HSE06 gives MgSn<sub>2</sub>S<sub>2</sub>Se (space group I4/mmm) (at the lattice parameters of MgPb<sub>2</sub>S<sub>2</sub>Se) a calculated bandgap energy of 1.1 eV.
HSE06 predicts that ordered ZnZr<sub>0.5</sub>Ti<sub>0.5</sub>N<sub>2</sub> (space group P2/m) has a calculated bandgap energy of 1.8 eV.
DD-r2SCANH predicts that Ag2Au2SnPbO4 (space group C2) (+1% biaxial strain in the (001) plane) has a calculated bandgap energy of 1.8 eV.
DD-r2SCANH gives zinc-blende BeO (ε<sub>biax</sub> = +3% in the (001) plane, all other strains zero) a calculated bandgap energy of 10.2 eV. In experiments on unstrained BeO (P63mc), the band gap is 10.5 eV.
WC predicts that B3 BeS has a calculated bandgap energy of 3.0 eV. Experimentally, it has a band gap of 5.5 eV.
HSE06 gives Cd3ZnTe4 (space group Amm2) (+1.5% uniaxial strain along [100]) a calculated bandgap energy of 1.5 eV.
rVV10 gives BiSBr (space group P2<sub>1</sub>/m) (biaxial ε<sub>∥</sub> = -1.6%, (100) plane) a calculated bandgap energy of 1.3 eV. In the lab, unstrained BiSBr (Pnma) shows a band gap of 1.95 eV (experimental value quoted from Springer Materials).
HISS gives MoPtS<sub>3</sub>Te (space group P3m1) a calculated bandgap energy of 0.0 eV.
HSE06 gives NaSe (space group C2/m) (at the lattice parameters of NaS) a calculated bandgap energy of 1.7 eV.
HSE06 predicts that Sr<sub>2</sub>Bi<sub>3</sub> (space group Immm) has a calculated bandgap energy of 0.0 eV.
DD-RSH-CAM predicts that SrBiPO<sub>6</sub> (space group P312) has a calculated bandgap energy of 4.5 eV.
AM05 predicts that Na2LiAsSe4 (space group I-4) has a calculated bandgap energy of 1.0 eV.
HSE06 gives ordered Mg<sub>0.25</sub>Zn<sub>0.75</sub>Te (space group P3m1) a calculated bandgap energy of 2.3 eV. Experimentally, Mg0.25Zn0.75Te (alloy, F-43m) has a band gap of 2.4 eV (UV-vis-NIR transmittance).
r2SCAN predicts that W<sub>2</sub>V<sub>2</sub>CN<sub>3</sub> (space group Pm) (at the lattice parameters of Nb<sub>2</sub>V<sub>2</sub>CN<sub>3</sub>) has a calculated bandgap energy of 0.0 eV.
PBEsol+DMFT gives FeGaGe (space group P4/nmm) a calculated bandgap energy of 0.0 eV.
HSE06 predicts that Ta<sub>2</sub>WGe<sub>6</sub> (space group C222) has a calculated bandgap energy of 0.0 eV.
HSE06 predicts that RhAgCu2 (space group Fm-3m) has a calculated bandgap energy of 0.0 eV.
HSE06 gives ordered Mg<sub>0.5</sub>Hg<sub>0.5</sub>S<sub>0.25</sub>Se<sub>0.75</sub> (space group P3m1) a calculated bandgap energy of 1.0 eV.
HSE06 predicts that Zr<sub>3</sub>TaC<sub>2</sub>N<sub>2</sub> (space group R-3m) (biaxial ε<sub>∥</sub> = +3%, (0001) plane) has a calculated bandgap energy of 0.0 eV.
HSE06 gives WSTe (space group Cm) a calculated bandgap energy of 0.8 eV.
HSE03 gives MgPd<sub>2</sub>Cu (space group Fm-3m) a calculated bandgap energy of 0.0 eV.
GW (G0W0 from r2SCAN) predicts that ZrMo<sub>2</sub>O<sub>8</sub> (space group C2/c) (uniaxially strained by -1% along [100]) has a calculated bandgap energy of 4.6 eV.
HSE12s+SOC predicts that CdPb<sub>4</sub>S<sub>2</sub>Se<sub>3</sub> (space group Imm2) has a calculated bandgap energy of 0.9 eV.
LDA predicts that Ti<sub>2</sub>S (space group P-3m1) (at the lattice parameters of Hf<sub>2</sub>S) has a calculated bandgap energy of 0.0 eV. When unstrained Ti2S (Pnnm) is measured, the band gap is 0 eV (metallic, no gap).